N12 run on Na₄GaI₅ in C2/m, no. 12, (100) surface, film 13.1 angstroms in thickness finished: IP = 4.84 eV
r2SCAN run on MoRh2 in Pnma, (001) surface, 16.4 Å film finished: surface energy per unit area = 2.96 J/m²
r2SCAN+SOC run on TaIrSi in P2₁/m, no. 11, Bi substitutional on Si (next to 5 Ir and 4 Ta), sublattice concentration 1/12 (remark: doubtful: it includes the strain energy of another functional's geometry) finished: energy of substitution = 4.97 eV
rVV10 run on Nb₂WMo₂S₁₀ in Cm, no. 8, sheet, 2 ML finished: near-Fermi-level density of states (DOS, window half-width ≈ 0.2 eV) = 0.386 states/eV per atom
mBEEF run on AgAuCu₂In₈ in I4/mmm, no. 139 finished: formation energy per atom = -0.16 eV atom⁻¹
PBEsol run on Sm3SbO3 in C2/m finished: lattice constant a = 13.68 angstrom, cell parameter along the b axis = 3.808 angstrom, c = 12.10 angstrom, mass per unit volume = 7.509 g/cc, ⟨d_NN⟩ = 2.402 angstrom, conventional-cell β = 119.4 degrees [experiment: a = 13.332, b = 3.95, c = 11.919 Å (293 K, X-ray diffraction, on the paper's own axes)]
MACE-MPA-0 (machine-learned potential) run on CsK₂InCl₆ in R3, no. 146, neutral K on the Cs site, 40-atom supercell, referenced to the pure elements finished: E_form = 0.12 eV
r2SCAN run on HfTa₃C₂ in P6₃/mmc, no. 194, neutral vacancy on the C sublattice, 48-atom simulation cell finished: near-Fermi-level density of states (DOS, window half-width ≈ 0.4 eV) = 0.577 states/eV per atom
PBEsol run on ordered MgSe₀.₅Te₀.₅ in R3̄m, no. 166, (101̄0) surface, film 10.4 angstroms in thickness finished: IP = 4.22 eV
r2SCAN+rVV10 run on SrNi₄P₂ in Cmmm, no. 65, (100) surface, film 9.7 angstroms in thickness finished: near-Fermi-level density of states (DOS, window half-width ≈ 0.2 eV) = 0.705 states/eV per atom
SOGGA11 run on 211 MAX phase Nb₂AlC, Ge substitutional on C, sublattice concentration 1/8 finished: near-Fermi-level density of states (DOS, window half-width ≈ 0.4 eV) = 0.418 states/eV per atom
r2SCAN run on LiSr3IrO6 in R-3c, La substituting for Sr, 1 in 12 finished: lattice constant a = 9.617 angstrom, c = 11.15 angstrom, ⟨d_NN⟩ (dopant site, 8-fold coordination) = 2.554 angstrom, lattice volume change on a per-atom basis = -0.038 %